formula & symmetry & functional & volume [Å³/atom] & observed \\
\hline
tetragonal CeFeCoGe₂ & I4̄m2, tetragonal & PBEsol & 15.7 & - \\
ilmenite-type lithium metaniobate & - & PBEsol & 11.0 & volume 11.26 Å³/atom (diffraction) \\
monoclinic KVSe₂ & C2/c, monoclinic & PBEsol & 27.1 & - \\
orthorhombic WMoS₄ & Pmma, orthorhombic & rev-vdW-DF2 & 17.9 & - \\
cubic MnPd₂Li & Fm3̄m, cubic & PBEsol & 13.6 & - \\
SnSi2Ge & P3m1 & PBE & 25.1 & - \\
rhombohedral scandium sesquioxide (Sc₂O₃) & R3̄c, rhombohedral & r2SCAN+rVV10 & 11.6 & Sc2O3 (Ia-3): volume 11.89 Å³/atom (296 K, diffraction) \\
orthorhombic Fe₃Co & Immm, orthorhombic & EAM (force field) & 11.5 & - \\